Within revTPSS, Mg₃Cu₂O₄Cl₂ (space group I4/mmm, no. 139) is found to have a density of states within about 0.4 eV of the Fermi level of 0.139 states/eV per atom.
Within PET-MAD-S 1.6 (machine-learned potential), Ga₂CS (space group R3m, no. 160) is found to have a bulk modulus of 94 GPa.
Within DFT-r2SCAN, ordered Zr₀.₅Ti₀.₅NbN₂ (space group R3m, no. 160) ((0001) biaxial strain, ε = +1%) is found to have a volume of 11 Å³ per atom.
Within DFT-r2SCAN, Ta2CuNiAl8 (space group P4/mmm) is found to have a density of states within about 0.4 eV of the Fermi level of 0.445 states/eV per atom.
RuNi₃Si₈ (space group Cmmm, no. 65) was studied in PET-OMat-S (machine-learned potential), where its volume equals 14 Å³ per atom.
Within HSE03, K₂Na₂H₄SeS₃ (space group Cm, no. 8) (strained +6.75% in shear between [100] and [010]) is found to have a calculated smallest direct gap of 3.707 eV.
Within SevenNet-0 (machine-learned potential), Ba₂ZrSnO₆ (space group P4/mmm, no. 123) is found to have a bulk modulus of 146 GPa.
Within PBE+D3(BJ), Sn₃ZrSe₆Te₂ (space group Pm, no. 6) is found to have a density of states within about 0.4 eV of the Fermi level of 0.303 states/eV per atom.
Within PBE+D3(BJ), TlGaSeTe (space group R3m) is found to have a density of 6.643 g/cm³, a mean distance to the nearest neighbour of 2.664 Å, a lattice constant a of 4.096 Å and a mean distance from the Tl site to its 4 nearest neighbours of 2.810 Å.
Within mBJ, NiSb₂F₁₂ (space group P1̄, no. 2) is found to have a largest spin moment on one atom of 1.886 μB.
Within MACE-MPA-0 (machine-learned potential), α-WSnO₄ is found to have a volume of 15 Å³ per atom. In experiments on WSnO4 (Pnna), the volume is 13.65 Å³/atom (diffraction).
La₂Y₂Lu₂O₉ (space group P3m1, no. 156) (uniaxial strain ∥ [0001]: -2.4%) was studied in MACE-MPA-0 (machine-learned potential), where its energy relative to the unstrained cell equals 2.952 meV/atom and its uniaxial stress, positive in tension equals -2.714 GPa.
Within PET-OMat-S (machine-learned potential), Ti₃Co₃Ge₂Si (space group P6̄, no. 174) is found to have a lowest optical phonon at the zone centre (negative if imaginary) of 45.78 cm⁻¹.
PtS₂ (space group P3̄m1, no. 164) was studied in PET-MAD-S 1.6+D3(BJ) (machine-learned potential) (remark: doubtful: it relaxed to a cell whose proportions differ from the given one's by over 8%), where its volume equals 19 Å³ per atom. In the lab, it shows a volume of 18.26 Å³/atom (diffraction).
Within DFT-PBE, Tb₃MnNiB₆ (space group P6₃/m, no. 176) is found to have a volume of 14 Å³ per atom.
TaWSe₄ (space group P6̄m2, no. 187) was studied in PBE+D3(BJ), where its volume equals 20 Å³ per atom.
Cu3Au-type PtNi₃ (at 6 GPa) was studied in DFT-PBEsol, where its net moment equals 0.6 μB per atom. In experiments on PtNi3 (Cu3Au type, Pm-3m) at ambient pressure, the saturation moment per atom is 0.415 μB (0 K, ordered state).
ordered SrHf₀.₅Zr₀.₅O₃ (space group I4/m, no. 87) was studied in DFT-PBE (remark: doubtful), where its hole mass (harmonic mean over directions) equals 2.268 m_e.
Within HSE03, Na₈Ti₃SnO₁₂ (space group C2, no. 5) (at 4 GPa) is found to have a calculated smallest direct gap of 4.545 eV.
Within PET-OMat-S+D3(BJ) (machine-learned potential), ordered MgS₀.₂₅Se₀.₂₅Te₀.₅ (space group P4̄2m, no. 111) is found to have a shear modulus (Hill average) of 13.30 GPa, a Young's modulus (Hill average) of 36.36 GPa, an elastic constant C11 of 57.35 GPa, an elastic constant C12 of 41.63 GPa, an elastic constant C13 of 39.35 GPa and an elastic constant C33 of 55.12 GPa.
Within DFT (LDA), TaReS₂Se₂ (space group P3m1, no. 156) is found to have an energy of formation of -0.8 eV per atom.
A sheet of GaS was studied in DFT-r2SCAN, where its ionization potential equals 6.5 eV.
HfW₂O₆ (space group C2, no. 5) was studied in DFT-PBEsol, where its mean distance from the W site to its 4 nearest neighbours equals 1.948 Å.
A sheet of LaI2 (+3.2% biaxial strain in its plane) was studied in DFT-r2SCAN, where its work function equals 3.8 eV.